Computed values

tetragonal MgY2Ge2 [P4/mbm, tetragonal], +3% (100) biaxial strain, out-of-plane dimension fixed
functional: SevenNet-0 (machine-learned potential)
energy relative to the unstrained cell: 18.11 meV/atom
mean in-plane stress, positive in tension: 3.982 GPa

SnGeSSe3 [P3m1]
functional: r²SCAN+D3(BJ)
mean electron mass: 0.38 electron masses

monoclinic SnGeTe2 [Cm, monoclinic]
functional: RPBE+SOC
remark: doubtful: the gap is so narrow that the bands may be crossed or inverted
calculated smallest direct gap: 0.166 eV

tin monoxide (SnO), two-dimensional crystal
functional: DFT (LDA)
calculated band gap: 2.99 eV

Lu2CdS4 thiospinel
functional: optB88-vdW
calculated band gap: 1.10 eV
expt.: band gap 2.5 eV (powder, 300 K, optical)

tetragonal CeRu2Si2 [I4/mmm, tetragonal], (001) biaxial strain, ε = -1.5%
functional: SevenNet-0 (machine-learned potential)
remark: without LO-TO splitting
top optical phonon: 355 cm⁻¹

cubic RuTi2 [Fm-3m, cubic]
functional: WC
density of states within about 0.2 eV of the Fermi level: 1.488 states/eV per atom

SnSi5C6 [Cm], +1.2% biaxial strain in the (001) plane
functional: PET-OMAD-S (machine-learned potential)
volume: 11.4 Å³ per atom

W3ReSe8 [P-6m2]
functional: PBE+D3(BJ)
energy of formation: -0.44 eV per atom

trigonal YScF6 [P-3m1, trigonal]
functional: mBJ
calculated smallest direct gap: 6.594 eV

Mg2SnS3 [Immm]
functional: DFT-PBEsol
energy of formation: -1.08 eV per atom

tetragonal VFe2Co [P4/mmm, tetragonal], +1.5% strain applied along the [100] axis
functional: DFT-PBEsol
remark: doubtful
lattice constant c: 5.413 Å
density: 8.219 g/cm³
mean distance to the nearest neighbour: 2.442 Å
shortest distance from Co to its first shell of neighbours: 2.444 Å
longest distance from Co to its first shell of neighbours: 2.906 Å
mean transverse strain: -0.538 %